First-principles data

CdPbSe4Zn2 (space group I-4, no. 82)
functional: GGA-PBEsol
computed smallest direct gap: 1.718 eV

Cl5Cs2Tl(100) surface (space group I4mm, no. 107), 19.3 Å slab
functional: SOGGA
electron affinity: 4.6 eV

Mo3Se4Te4W (space group Pmm2, no. 25), Fe atom occupying a Mo lattice site (FeMo) (site 3 of 3), 1 out of 6
functional: DFT-LDA
remark: doubtful: it includes the strain energy of another functional's geometry
substitution energy: 1.7 eV

CaIn2Pd(001) surface (space group Cmcm, no. 63), 7.7 Å slab
functional: vdW-DF3-opt1
remark: doubtful: it includes the strain energy of another functional's geometry
surface energy: 1.2 J/m²

Ruddlesden–Popper Sr3Ti2O7 (space group I4/mmm), Sb substituting for Ti, 1 in 8
functional: AM05
computed widest gap near the Fermi level: 2.163 eV
computed gap between filled and empty levels: 0.000 eV
expt.: undoped Sr3Ti2O7 (I4/mmm): band gap 3.44 eV (powder, 295 K, diffuse reflectance)

CdPbSnTe3(100) surface (space group Imm2, no. 44), 6.6 Å slab
functional: DFT-LDA
remark: doubtful: it includes the strain energy of another functional's geometry
surface energy: 0.6 J/m²

Ag12AlMg3 (space group P4/mmm, no. 123), neutral vacant Ag site (VAg) (site 4 of 5), supercell size: 32 atoms, reference: pure elements
functional: optB88-vdW
remark: doubtful: it includes the strain energy of another functional's geometry
formation energy: 0.9 eV

Si2Ta (space group P3_112, no. 151), Mg atom occupying a Ta lattice site (MgTa), 1 out of 9
functional: GGA-PBEsol
density of states within about 0.4 eV of the Fermi level: 0.282 states/eV per atom